DFT results

(10-10) Cd<sub>5</sub>MgS<sub>5</sub>Se surface (#157), 18.6 Å film
functional: r²SCAN+D3(BJ)-ATM
ionization potential: 6.33 eV

3R-MoS2 (R3m), sheet, 2 layers
functional: revPBE
remark: doubtful
ionization potential: 5.33 eV
measured: MoS2 (2H monolayer, P63/mmc): ionisation energy 6.02 eV (monolayer, UPS)

aluminum nitride, atomically thin sheet
functional: r²SCAN+D4
ionization potential: 5.55 eV

cubic diamond (carbon), (111) surface, 10.3 Å film, hydrogen-capped
functional: HSE06@PBE
ionization potential: 4.14 eV

(100) YSc<sub>2</sub>InN<sub>4</sub> surface (#139), 4.6 Å film
functional: PBEsol
ionization potential: 3.54 eV

(11-20) InAlO<sub>3</sub> surface (#161), 5.2 Å film
functional: PBEsol
ionization potential: 6.48 eV

(110) silicon-I surface, 7.7 Å film, hydrogen-capped
functional: LDA
ionization potential: 4.85 eV

(110) MoCoSi surface (#216), 7.8 Å film
functional: PBE
ionization potential: 4.76 eV

(100) mercuric sulfate surface (#31), 16.4 Å film
functional: PBEsol
ionization potential: 7.58 eV

(110) ordered Mg<sub>0.5</sub>Zn<sub>0.5</sub>Te surface (#26), 3.9 Å film
functional: HSE06@PBE
ionization potential: 6.13 eV

(11-20) Al<sub>2</sub>NP surface (#156), 6.9 Å film
functional: HSE06
ionization potential: 5.76 eV

(11-20) lutetium scandate surface (#156), 5.1 Å film
functional: PBE
ionization potential: 4.02 eV